Simulation summary

With hybrid DFT (HSE06), we obtain for PbMn13SeS13 (P1, triclinic) a max. atomic moment of 4.45 μ_B, a saturation magnetization of 0.00 T and an energy by which FM order is favored over the best competing order of -55 meV per magnetic atom.

Calculations on the (001) surface of Ni2Sn5 (I4/mmm, tetragonal) with the study of adsorption in HSE06+D4 (starting from r²SCAN's structures) yield an adsorption energy ΔE_H calculated with HSE06+D4 of 0.45 eV.

With DFT (r2SCAN), we obtain for NaPd2B2 (Fddd, orthorhombic) a V/N of 14.7 Å^3/atom.

Calculations on K2CuCrF6 (Fm-3m, cubic) with r²SCAN+U yield a max. atomic moment of 2.51 μ_B, a saturation magnetization of 0.00 T and an energy by which FM order is favored over the best competing order of -1 meV per magnetic atom.

With r²SCAN+rVV10, we obtain for Ta2Sb (P4/nmm, tetragonal) a D_calc of 12.74 g/cm3, a crystal binding energy relative to isolated atoms of 6.54 eV/atom and a Fermi-level density of states of 0.399 per eV per atom.

Calculations on NaNb2O4 (Pnnm, orthorhombic) with DFT (r2SCAN) yield a bulk elastic modulus of 109 GPa.

With r²SCAN+rVV10, we obtain for Ba2MgIr2 (C2/m, monoclinic) a V/N of 26.8 Å^3/atom.

With DFT (r2SCAN), we obtain for LiCa2ZnN (P4/mmm, tetragonal) a shear elastic modulus of 31 GPa and a modulus of elasticity in tension of 76 GPa.

Calculations on Pb3CdS4 (C2/m) with DFT (r2SCAN) yield an electronic contribution to the dielectric constant from r2SCAN of 12.04.

With the study of adsorption in HSE06 (starting from r²SCAN's structures), we obtain for the (010) surface of Cu7Ge2 (P21/m, monoclinic) a HSE06 ΔE_ads(H) of -0.41 eV, a HSE06 ΔE_ads(S) of -0.85 eV and an E_ads(H) − E_ads(S) (HSE06) of 0.44 eV.

With r²SCAN+U, we obtain for Sr6Mn2Fe2O13 (Pc, monoclinic) a heat of formation of -2.59 eV/atom.

Calculations on Pb2YSbO6 (R3) with G0W0 from r²SCAN (with r²SCAN's spin-orbit coupling added) yield a calculated direct QP gap (G₀W₀+SOC) of 4.25 eV and a calculated difference between the direct and fundamental band gaps (G0W0+SOC) of 0.00 eV.

With r²SCAN+rVV10, we obtain for B1 hafnium nitride a bulk elastic modulus of 289 GPa. As measured, HfN (Fm-3m) has a bulk modulus of 306 GPa (rock salt).

Calculations on V14Cd3C7 (P-3m1, trigonal) with DFT (r2SCAN) yield an energy relative to the most stable decomposition products of 36 meV/atom and a Fermi-level density of states of 0.45 per eV per atom.

With hybrid DFT (HSE06), we obtain for B1 barium oxide a calculated energy band gap of 3.32 eV. Experimentally, it has a band gap of 3.95 eV.

Calculations on WRe2Pt2C2 (P63/mmc, hexagonal) with DFT (r2SCAN) yield a heat of formation of -0.06 eV/atom.